Calculated properties

Measurements on bulk ZnS (6H, P63mc) find a band gap of 3.84 eV. HSE06@PBE gives the 6H-zinc(II) sulfide(10-10) surface (space group P6_3mc, #186) (4.4 Å slab) a calculated direct band gap of 1.747 eV.
In the lab, CdZnSe2 (alloy, F-43m) shows a band gap of 2.1 eV (experimental value quoted from Adachi's 2009 compilation). PBE+D3(BJ) predicts that CdZnSe2 (space group P3m1) has a calculated direct band gap of 0.604 eV.
HSEsol predicts that a free-standing 2D crystal of ordered Sn0.5Ge0.5Se (space group Pmc2_1, #26) (thickness of 2 layers) has a calculated direct band gap of 1.435 eV.
DFT-PBEsol predicts that ordered Ta0.5Nb0.5N (space group Imm2, #44) has a calculated direct band gap of 0.670 eV.
In the lab, MgZnO2 (alloy, P63mc) shows a band gap of 4.5 eV (film). DFT-PBE gives the (11-20) surface of MgZnO2 (space group R3m) (4.9 Å film) a calculated direct band gap of 1.991 eV.
HSE06@PBE gives the GaAlTeO6(100) surface (space group P-42_1m, #113) (4.6 Å slab) a calculated direct band gap of 3.557 eV.
HSE06@PBE predicts that a free-standing 2D crystal of HfSSe (space group P3m1, #156) (thickness of 5 layers) has a calculated direct band gap of 2.493 eV.
r²SCAN+rVV10 predicts that ordered W0.5Mo0.5O3 (space group Pmc2_1, #26) has a calculated direct band gap of 2.824 eV.